Computed values

O8SnW2 [#13]; hybrid DFT (HSE06); calculated E_gap 4.35 eV
BaSrCaWO6 [I-4]; hybrid DFT (HSE06); calculated E_gap 4.56 eV
Ge5HfO24Zn12 [#1]; r2SCANh; calculated E_gap 3.73 eV
AgCl4Li [#15]; r2SCAN+D4; calculated E_gap 0.89 eV
C2F4O4S [#14]; evGW0; calculated E_gap 11.98 eV
γ-tantalum oxynitride; DFT (r2SCAN); calculated E_gap 2.64 eV; vs measured: optical gap = 2.15 eV (roughly, at an unstated temperature)
Ba2InTaO6 [Fm-3m], start: r²SCAN; GW (G0W0@r2SCAN); calculated E_gap 6.43 eV
Ba5OS4 [#166]; DD-r2SCANH with spin-orbit coupling; calculated E_gap 3.83 eV
ScHf2Sb [I-4]; r2SCAN+rVV10; calculated E_gap 0.00 eV
AcBiO3 [#14]; hybrid DFT (HSE06); calculated E_gap 2.66 eV
ordered Cd0.75Zn0.25O [#31]; DD-r2SCANH with spin-orbit coupling; calculated E_gap 1.34 eV; vs measured: Cd0.75Zn0.25O (alloy, Fm-3m): optical gap = 2.8 eV
2H-AlAuO2; DD-r2SCANH with spin-orbit coupling; calculated E_gap 1.81 eV
F7HfSm [#4]; hybrid DFT (HSE06) (remark: 4f levels left out); calculated E_gap 9.29 eV
Cu10Hg3Pb5S20Zn2 [#5]; hybrid DFT (HSE06); calculated E_gap 0.00 eV
Mn13Ga4Ge2Sb2O28 [C2/m]; r2SCAN+U; calculated E_gap 1.31 eV
I4LiMn [#10]; hybrid DFT (HSE06); calculated E_gap 0.00 eV
Cs2F5Pr [#62]; hybrid DFT (HSE06) (remark: 4f levels left out); calculated E_gap 8.66 eV
As3CuGe2 [#9]; DFT (r2SCAN); calculated E_gap 0.00 eV
GaNaSe4Zn2 [#82]; hybrid DFT (HSE06); calculated E_gap 2.15 eV
B2BiH3O14Zn8 [#5]; r2SCANh; calculated E_gap 2.08 eV
Er4O4S3 [#38]; DFT (r2SCAN) (remark: 4f levels left out); calculated E_gap 2.33 eV
Fe8Ga7O48PdTe8 [#5]; DFT (r2SCAN); calculated E_gap 0.36 eV
FK5La4O16Si4 [#82]; hybrid DFT (HSE06); calculated E_gap 6.92 eV
Ruddlesden-Popper NaO4TiY [#57]; hybrid DFT (HSE06); calculated E_gap 4.16 eV
Ca2CuP3Zn2 [#194]; hybrid DFT (HSE06); calculated E_gap 0.95 eV
Pt3Te2 [#155]; r2SCAN+rVV10; calculated E_gap 0.00 eV
Cu2GeMgSe4 [#121]; hybrid DFT (HSE06); calculated E_gap 1.26 eV
Al11N24SbSc12 [#1], NM calculation; hybrid DFT (HSE06); calculated E_gap 2.76 eV
Ra3Sb2O8 [R-3m]; DD-r2SCANH with spin-orbit coupling; calculated E_gap 5.68 eV
Cu2GeSe2Te2Zn [#5]; hybrid DFT (HSE06); calculated E_gap 0.73 eV
Hf7RuO16 [Fm-3m]; r2SCAN0; calculated E_gap 4.81 eV
CdS4SnTl2 [#121]; r2SCAN+rVV10; calculated E_gap 1.18 eV